DFT results

Calculations on a free-standing 2D crystal of monoclinic GaIn3SSe3 (Cm) (2 layers) with r2SCAN+D4 yield a computed minimum vertical band gap of 1.599 eV. Calculations on the (11-20) trigonal AsGa2InSb2 surface (P3m1) (4.3 Å film) with PBE+D3(BJ) yield a computed minimum vertical band gap of 1.391 eV. Calculations on PbCdBr4 (P2/m) with DFT (LDA) yield a computed minimum vertical band gap of 2.788 eV. Calculations on orthorhombic Al2InSb3 (Imm2) with HSE06@PBE yield a computed minimum vertical band gap of 1.440 eV. Calculations on the (11-20) rhombohedral As2Ga5P3 surface (R3m) (4.0 Å film) with DFT (LDA) yield a computed minimum vertical band gap of 1.881 eV. In experiments on GaP0.6As0.4 (alloy, F-43m), the smallest direct gap is 2.16 eV (polycrystal, 1e+17 carriers per cm³, 300 K, electroreflectance). With DFT (LDA), we obtain for the (10-10) 2H-CSi surface (P6_3mc) (16.1 Å film, hydrogen-capped) a computed minimum vertical band gap of 2.828 eV. In experiments on bulk CSi (3C, F-43m), the smallest direct gap is 6.0 eV (298 K). Calculations on theta-Al2O3 with r2SCAN+D4 yield a computed minimum vertical band gap of 5.753 eV. In the lab, Al2O3 (α, R-3c) shows a band gap of 8.8 eV (300 K). With HSE06@PBE, we obtain for the (0001) corundum-type In2O3 surface (R-3c) (4.9 Å film) a computed minimum vertical band gap of 2.600 eV. As measured, bulk In2O3 (cubic, Ia-3) has a band gap of 2.8 eV. Calculations on tetragonal Br3CsPb (I4/mcm) with HSE06@PBE yield a computed minimum vertical band gap of 2.512 eV. With DFT-PBE, we obtain for the (11-20) trigonal Ge3Si surface (P3m1) (5.9 Å film, hydrogen-capped) a computed minimum vertical band gap of 2.334 eV. Calculations on a free-standing 2D crystal of monoclinic Ge2SSe (P2_1/m) (1 layer) with HSE06@PBE yield a computed minimum vertical band gap of 1.945 eV. When bulk Ge2SSe (alloy, Pnma) is measured, the smallest direct gap is 1.38 eV (polarised absorption and photoreflectance). With PW91, we obtain for the (010) orthorhombic O5Ta2 surface (Cmmm) (13.0 Å film) a computed minimum vertical band gap of 2.016 eV. Experimentally, bulk O5Ta2 (Amm2) has a band gap of 4.0 eV (powder, diffuse reflectance). With PBE+D3(BJ), we obtain for the (010) monoclinic BiSb3Se3Te3 surface (Cm) (8.3 Å film) a computed minimum vertical band gap of 1.060 eV. With r2SCAN+rVV10, we obtain for the (11-20) trigonal AlBN2 surface (P3m1) (10.0 Å film) a computed minimum vertical band gap of 3.091 eV. Calculations on a sheet of InGaSe2 (R3m) (2 layers) with PBE+D3(BJ) yield a computed minimum vertical band gap of 1.098 eV. With DFT-PBEsol, we obtain for the (11-20) trigonal GaInSb2 surface (P3m1) (8.9 Å film) a computed minimum vertical band gap of 1.104 eV. In experiments on bulk Ga0.5In0.5Sb (alloy, F-43m), the band gap is 0.34 eV. Calculations on the (11-20) surface of NaLiCl2 (R-3m) (7.5 Å film) with HSE06@PBE yield a computed minimum vertical band gap of 6.057 eV. Calculations on a free-standing 2D crystal of monoclinic Hf3Se8Zr (C2/m) (1 layer) with rev-vdW-DF2 yield a computed minimum vertical band gap of 0.552 eV. With DFT-PBE, we obtain for orthorhombic AlAs3Ga2 (Imm2) a computed minimum vertical band gap of 0.675 eV. Calculations on a free-standing 2D crystal of hexagonal HgPbSeTe (P6_3mc) (2 layers) with PBEsol+D3(BJ) yield a computed minimum vertical band gap of 0.595 eV. Calculations on the (100) tetragonal BaCdFP surface (P4/nmm) (10.9 Å film) with r2SCAN+D3(BJ) yield a computed minimum vertical band gap of 1.403 eV. Calculations on the (11-20) rhombohedral AlAsInP surface (R3m) (6.2 Å film) with DFT-HSE06 yield a computed minimum vertical band gap of 1.120 eV. Calculations on SnSi2 (Imm2) with HSE06@PBE yield a computed minimum vertical band gap of 1.236 eV. With HSE06@PBE, we obtain for the (010) monoclinic Al2As2InP surface (Cm) (4.1 Å film) a computed minimum vertical band gap of 2.663 eV. With rSCAN, we obtain for CuPt-ordered GaInP2 (R3m) a computed minimum vertical band gap of 1.124 eV. Measurements on it find a band gap of 1.8 eV (spontaneously ordered sample, approximate value). With HSE06@PBE, we obtain for the (11-20) rhombohedral ClLiNY surface (R3m) (7.0 Å film) a computed minimum vertical band gap of 2.900 eV. Calculations on monoclinic GeSeSnTe (Pm) with HSE06@PBE yield a computed minimum vertical band gap of 0.963 eV. Calculations on the (001) surface of Ga2Ge2O7 (C2/c) (13.9 Å film) with PW91 yield a computed minimum vertical band gap of 2.740 eV. Calculations on the (11-20) trigonal CdMgSSe surface (P3m1) (8.3 Å film) with DFT-PBEsol yield a computed minimum vertical band gap of 2.302 eV. Calculations on the (10-10) surface of Sn3SeTe2 (P-3m1) (11.3 Å film) with DFT (LDA) (remark: doubtful: the gap is so narrow that the bands may be crossed or inverted) yield a computed minimum vertical band gap of 0.026 eV. Calculations on a (110) film of Cs2WCl6 (about 7 Å thick, with I for the outermost Cl) with DFT-HSE06 yield a computed minimum vertical band gap of 0.318 eV. With DFT-HSE06, we obtain for the (010) orthorhombic HfO4Sn surface (Cmmm) (3.5 Å film) (remark: doubtful: the gap is so narrow that the bands may be crossed or inverted) a computed minimum vertical band gap of 0.621 eV.